## NbPt [P4/nmm, tetragonal], in the unit cell of NbCu
MS-B86bl results
remark: doubtful
mean Fermi velocity: 4.797 10⁵ m/s

## C6H4ClNO2 [P-1, triclinic], at p = 4.5 GPa
LDA results
hole mass (harmonic mean over directions): 1.733 m_e

## K2SnHfSe4 [P2/m, monoclinic], 46% unlike-species pairs, P2/m ordering
r²SCAN results
volume: 28.2 Å³ per atom

## PbHgSeTe [P3m1]
BEEF-vdW results
formation energy: -0.16 eV per atom

## Hf2PtNi3Al2 [P3m1, trigonal]
MACE-MPA-0 (machine-learned potential) results
shear modulus (Hill average): 71.65 GPa
Young's modulus (Hill average): 188.7 GPa
elastic constant C11: 262.6 GPa
elastic constant C12: 124.2 GPa
elastic constant C13: 112.7 GPa
elastic constant C33: 323.4 GPa

## HfTe2 (hafnium ditelluride) [P-3m1, trigonal]
r²SCAN results
lowest optical phonon at the zone centre (negative if imaginary): 88.88 cm⁻¹

## LiCu3 [Pm-3m, cubic]
rev-vdW-DF2 results
elastic constant C44: 60.80 GPa
Poisson's ratio (Hill average): 0.326
longitudinal speed of sound in a polycrystal: 4.634 km/s
transverse speed of sound in a polycrystal: 2.355 km/s
elastic Debye temperature: 344.7 K

## Ti3Te2Se [R32, rhombohedral]
GGA-PBEsol results
remark: without LO-TO splitting
highest zone-center phonon frequency: 294 cm⁻¹

## LaIrBiO6 [P-31c, trigonal], in the unit cell of LaIrSbO6
HSE results
largest spin moment on one atom: 0.728 μB

## C10H14O4Pt [P-1, triclinic]
HSE06+D3 results
calculated band gap: 3.62 eV

## Cs2PdNiH6 [P-3m1, trigonal]
MACE-MPA-0 (machine-learned potential) results
bulk modulus: 32 GPa

## Co4Pt3Ni [Immm, orthorhombic]
r²SCAN results
density of states within about 0.2 eV of the Fermi level: 0.737 states/eV per atom
spin polarisation near the Fermi level: -70.41 %
largest spin moment on one atom: 2.077 μB

## Fe6C3N2 [R-3m, rhombohedral]
MACE-MPA-0 (machine-learned potential) results
remark: doubtful: it relaxed to a cell whose proportions differ from the given one's by over 8%
bulk modulus: 156 GPa

## SnO (tin monoxide) [P-62m, hexagonal]
GGA-PBEsol results
volume: 16.5 Å³ per atom
measured: SnO (P4/nmm): volume 17.48 Å³/atom (diffraction)

## NbAu2 [P6/mmm, hexagonal]
PET-OMAD-S (machine-learned potential) results
volume: 16.8 Å³ per atom
measured: volume 16.69 Å³/atom (diffraction)

## ordered PbGe0.4Sn0.6 [Imm2, orthorhombic]
GGA-PBEsol results
density of states within about 0.2 eV of the Fermi level: 0.213 states/eV per atom

## Fe3Ir2PdNi6 [Pmm2], +2.4% biaxial strain in the (001) plane
GGA-PBEsol results
calculated band gap: 0.00 eV

## ordered Al0.625Ga0.375N [C222, orthorhombic]
HSE results
volume: 8.6 Å³ per atom

## MoOs3 [Pmmn, orthorhombic]
HSE12s results
calculated band gap: 0.00 eV

## RbKNaSb [P-6m2]
GGA-PBEsol results
calculated smallest direct gap: 0.388 eV

## Ru4PtGa5 [P4/mmm]
PET-MAD-S 1.6 (machine-learned potential) results
formation energy: -0.41 eV per atom

## PbSn4HgSe6 [P2/m]
r²SCAN results
density: 6.940 g/cm³
mean distance to the nearest neighbour: 2.963 Å
lattice constant a: 7.362 Å
lattice constant b: 4.246 Å
lattice constant c: 10.38 Å
β of the conventional cell: 90.91 °

## MgZn5S4Se2 [P3m1, trigonal], at p = 3 GPa
evGW0@PBEsol results
calculated band gap: 3.07 eV

## KHg4Bi3 [P4/mmm, tetragonal], -3% isotropic strain within the (001) plane
r²SCAN results
volume: 32.4 Å³ per atom